Calculated properties

PET-OMAD-S (machine-learned potential) run on TiAl₄(112̄0) (space group #166), film thickness 5.9 Å finished: surface energy = 1.32 J/m²
DFT-PBEsol run on hexagonal-diamond germanium (space group #194) finished: average volume per atom = 22.7 Å³/atom [experimental value: Ge (Fd-3m): volume 22.64 Å³/atom (298 K, diffraction)]
DFT-PBE run on wurtzite ZnO (space group P63mc), (10-10) surface, 5.6 Å film finished: valence band maximum below the vacuum level = 5.80 eV [experimental value: ionisation energy 7.82 eV ((10-10) face)]
DFT-PBEsol run on Fe₃Co₂Ni (space group #123), Pt(Fe) center (next to 4 Co, 6 Fe and 4 Ni), 16.7% Pt doping finished: lattice parameter a = 2.671 Å, cell length c = 9.495 Å, average of the 14 shortest interatomic distances from the doping site = 2.693 Å, relative variation of the volume per atom = 2.924 %
MS2 run on PtPdGeSi(010) (space group #26), film thickness 6.1 Å (remark: doubtful: it includes the strain energy of another functional's geometry) finished: surface energy = 1.83 J/m²
DFT-PBE run on 2H-barium cobaltite, neutral V(Co) center, 30-atom supercell finished: density of electronic states g(E) within roughly 0.4 eV on either side of the Fermi level = 0.457 states/eV per atom, spin polarization near E_F = -78.19 %, net μ_spin per cell = 9 μ_B, max. atomic spin moment m_s = 1.334 μ_B
PET-OMat-S (machine-learned potential) run on HfZr₃Ge₄Si₄ (space group #21) finished: average volume per atom = 17.4 Å³/atom
DFT-PBE run on HfZr₂N₃ (space group #10), neutral Nᵢ center, 24-atom supercell finished: density of electronic states g(E) within roughly 0.4 eV on either side of the Fermi level = 0.268 states/eV per atom
DFT-PBE run on CaCo₂P₂ (space group #139), neutral Co(P) center, 25-atom supercell finished: average outward displacement of the defect's nearest neighbors = 0.012 Å, maximum host-atom displacement Δr_max = 0.095 Å
DFT (r2SCAN) run on Mo2SSe3 (space group P3m1), neutral S-on-Se antisite (site 1 of 3), 24-atom cell, from the pure elements (remark: doubtful: it includes the strain energy of another functional's geometry) finished: ΔE_f = -0.50 eV
B3LYP run on HfTiO4 (space group C2/m), (100) surface, 12.2 Å film finished: calculated VBM–CBM gap = 3.99 eV [experimental value: HfTiO4 (orthorhombic, Pbcn): optical gap 3.42 eV (film, as deposited, indirect allowed transition, XPS Hf:Ti 0.48:0.52, optical absorption)]
DFT (r2SCAN) run on Ni₄CuAl₅ (space group #83), neutral V(Ni) center, 30-atom supercell finished: density of electronic states g(E) within roughly 0.4 eV on either side of the Fermi level = 0.340 states/eV per atom
MACE-MPA-0 (machine-learned potential) run on K4IrO4 (space group I4/m), neutral Ir interstitial, 36-atom cell, from the pure elements finished: ΔE_f = 2.23 eV
DFT-PBE run on Sc₃InN₄ (space group #166) (remark: doubtful: it includes the strain energy of another functional's geometry) finished: ΔH_f = -1.55 eV atom⁻¹
DFT-PBE run on PdSeS (space group #198) finished: density of electronic states g(E) within roughly 0.4 eV on either side of the Fermi level = 0.560 states/eV per atom
DFT-PBEsol run on YTiSi (space group #129) finished: lattice parameter a = 3.992 Å, cell length c = 7.506 Å [experimental value: a = 4.029 Å (powder X-ray diffraction)]